Benchmark for C12H8O2 (P21/c)

### Volume
| source | value | notes |
|---|---|---|
| experiment | 9.69 Å³/atom | 100 K, diffraction |
| r²SCAN+rVV10 | 9.23 Å³/atom | calculated |